First-principles data

monolayer SnS on Au(111) by r2SCAN+rVV10 → unrelaxed interfacial cleavage energy 0.908 J/m², vertical distance between the monolayer and the surface 2.67 Å, work function Φ of the contact 5.26 eV, vacuum level shift on adding the 2D layer -0.921 eV
Al0.75Ga0.25N/Al0.5625Ga0.4375N on GaN(0001) by HSE06 + SOC (remark: this method failed a lab check: barrier for holes) → valence band offset ΔE_v (positive if lower in Al₀.₅₆₂₅Ga₀.₄₃₇₅N) -0.0652 eV
a-Al₂O₃ with a Be₃Ti metal gate by DFT-r2SCAN (remark: a learned potential made the glass) → work function of the metal surface exposed by separating the interface 3.75 eV, work of separation with slabs frozen at the interface geometry 3.01 J/m²
Na/CdSe (0001̄) Schottky contact by r2SCAN with HSE06 band edges (remark: this method failed a lab check: a barrier's change between two contacts on one III–V crystal; this method failed a lab check: a barrier's change between two nitrides or other such compounds on Si or Ge) → φ_Bn -0.482 eV, φ_Bp 1.90 eV
hexagonal Si₃N₄ (101̄0) covered by orthorhombic SrRuO₃ (100) by r2SCAN+rVV10 (remark: this method failed a lab check: work of separation) → work of separation 2.12 J/m²
cubic Gd₃Ga₅O₁₂ (110) covered by cubic ZnTe (110) by r2SCAN+rVV10 → work of separation 0.881 J/m², shortest interfacial contact distance 1.91 Å, interfacial dipole 1.52 eV
cubic LaBi (100) on orthorhombic TlF (100) by r2SCAN+rVV10 with HSE06 band edges (remark: this method failed a lab check: a barrier's change between two metals on one substrate) → φ_Bn 0.626 eV, φ_Bp 2.87 eV
CuPd (110) deposited on LaAlO₃ (101̄4) by r2SCAN+rVV10 → interface distance d_int 1.80 Å
R-3 MgTiO3(01-12) on P21/c TaON(100) by r2SCAN+rVV10 → work of separation 2.73 J/m², shortest interfacial contact distance 1.87 Å, interfacial dipole -1.97 eV
tetragonal CsAuCl₃ (112)/rhombohedral GeTe (112̄0) junction by r2SCAN+rVV10 with HSE06 band edges → valence band offset ΔE_v (positive if lower in GeTe) -1.15 eV, conduction band offset ΔE_c (positive if lower in GeTe) -1.01 eV
monoclinic TaON (100) covered by cubic Y₂Ti₂O₇ (100) by r2SCAN+rVV10 → work of separation 1.50 J/m², shortest interfacial contact distance 1.92 Å, interfacial dipole -0.668 eV
monoclinic CdCa₂As₂ [Cm] by DFT-HSE06 → theoretical band-gap energy 1.4 eV; vs measured: band gap = 1.0 eV (UV/vis absorption)
Fm-3m PbS(111) on Cmc21 Cs2Se3(110) by r2SCAN+rVV10 with HSE06 band edges → valence band offset ΔE_v (positive if lower in Cs₂Se₃) 0.791 eV, conduction band offset ΔE_c (positive if lower in Cs₂Se₃) -0.404 eV
cubic ordered Ba₀.₅Sr₀.₅Pb₃ [Fm3̄m] by DFT-r2SCAN → enthalpy of formation -0.4 eV/atom
P42/mnm TaO2(100) on P42/nmc HfO2(100), fit 2 by r2SCAN+rVV10 → shortest interfacial contact distance 1.88 Å, interfacial dipole 1.54 eV
R-3m Sb(0001) on R3m Sb2TeSe2(0001) by r2SCAN+rVV10 (remark: this method failed a lab check: work of separation) → work of separation 0.357 J/m²